Simulation summary

## monoclinic Tl₂Au₃Se₂Br (space group C2/m)
r2SCAN+rVV10 results
computed band-gap energy: 1.4 eV

## perovskite KUO₃
PBE results
mass density: 6.65 g/cm3
formation energy ΔEcp relative to the most competing phases: -65 meV per atom
energy of cohesion: 6.20 eV per atom

## Hf2Al3C4 (space group P63/mmc)
PBE results
formation energy per atom: -0.5 eV per atom

## orthorhombic Rb₂PtAs₂ (space group Cmcm)
HSE06 with spin-orbit coupling results
HSE06 lowest direct band gap minus fundamental band gap, both including spin–orbit coupling: 0.02 eV

## monoclinic Na₂Zn₄O₅ (space group C2/m)
r2SCAN results
formation energy per atom: -1.6 eV per atom

## KFe2GeAs (space group I4mm)
r2SCAN results
largest atomic magnetic moment: 2.84 μ_B
net magnetization: 0.00 T
magnitude of the spin polarization at the Fermi level: 0.0 %
energy of the lowest non-ferromagnetic order relative to the ferromagnetic state: -186.2 meV per magnetic atom

## tetragonal Sr₃Sc₂O₅Br₂ (space group I4/mmm)
HSE06 results
computed band-gap energy: 5.8 eV

## TcAsP3 (space group P-1)
r2SCAN results
atomic volume: 17 Å^3/atom

## rhombohedral Li₃BaCuSe₃ (space group R3m)
r2SCAN+rVV10 results
computed band-gap energy: 1.6 eV

## rhombohedral K₃LuCl₆ (space group R3̄)
PBE results
mass density: 2.41 g/cm3
formation energy ΔEcp relative to the most competing phases: 11 meV per atom
energy of cohesion: 3.69 eV per atom

## tetragonal Na₂GaH₅ (space group I4̄2d)
r2SCAN results
formation energy per atom: -0.2 eV per atom

## orthorhombic Mg(OH)₂ (space group Pna2₁)
r2SCAN+D3 results
magnetic moment per atom: 0.0 μ_B/atom

## tetragonal GdCr₂Si₂ (space group I4/mmm)
r2SCAN results
largest atomic magnetic moment: 7.08 μ_B
magnitude of the spin polarization at the Fermi level: 24 %
energy of the lowest non-ferromagnetic order relative to the ferromagnetic state: -229 meV per magnetic atom

## monoclinic HgFeF₃ (space group C2/m)
r2SCAN+U results
mass density: 5.03 g/cm3
formation energy ΔEcp relative to the most competing phases: 413 meV per atom

## monoclinic Y₄Co₂Cu₃ (space group P2/m)
r2SCAN results
computed band-gap energy: 0.0 eV

## cubic AlN (space group F4̄3m)
r2SCAN results
atomic volume: 10 Å^3/atom
measured: AlN (P63mc): volume = 10.43 Å³/atom (diffraction)